Zn3La2Si (space group Fmmm, #69) was studied in DFT-HSE06, where its density of states within about 0.4 eV of the Fermi energy equals 0.572 states/eV per atom. tetragonal Mo2B (+1% strain along [001], no Poisson relaxation) was studied in DFT-r2SCAN, where its computed bandgap energy equals 0.00 eV. Measurements on unstrained Mo2B (I4/mcm) find a band gap of 0 eV (a metal, no gap). Fe3ScSr2O9 (space group P-3m1, #164) was studied in PBEsol+DMFT, where its maximum dynamically screened moment of a d shell in the paramagnetic state equals 4.015 μB and its largest instantaneous d-shell magnetic moment equals 4.136 μB. Within mTASK, In2Si2S5O (space group Cm, #8) is found to have a computed bandgap energy of 2.07 eV. Within DFT-PBEsol, NbHfF6 (space group Fm-3m, #225) (remark: doubtful: a missing or small moment may come from starting with too little spin, or none) is found to have a volume of 17.4 Å³/atom. RuCrTi2N4 (space group P3m1, #156) (cell parameters taken from Mo2CrRuN4) was studied in DFT-r2SCAN, where its mean nearest-neighbour (NN) spacing equals 2.071 Å and its avg. NN distance at the Ti site (6 neighbors) equals 2.159 Å. TiNbCo4 (space group R3m) was studied in DFT-PBEsol, where its magnetic moment equals 0.15 μ_B/atom. Within DFT-PBEsol, Al2IrCoBe8 (space group P-4m2, #115) (remark: doubtful) is found to have an electron effective mass of 0.38 m₀. IrSr6O (space group P-31m, #162) (uniaxial strain ε = +1.6% along [0001]) was studied in DFT-r2SCAN, where its volume equals 40.7 Å³/atom. Within DFT-HSE06, TiGeO4 (space group I-4, #82) is found to have a volume of 21.4 Å³/atom. SrSiVSbO8 (space group P3) was studied in PET-OMat-S (machine-learned potential), where its G_Hill equals 26.57 GPa, its modulus of elasticity (Hill average) equals 66.50 GPa, its elastic tensor component C11 equals 77.75 GPa, its elastic tensor component C12 equals 20.75 GPa, its elastic tensor component C13 equals 34.17 GPa and its elastic tensor component C33 equals 67.30 GPa. ordered Hf2.5Zr0.5CP (space group Amm2, #38) ((100) biaxial strain, ε = +3%) was studied in DFT-PBEsol, where its computed bandgap energy equals 0.00 eV.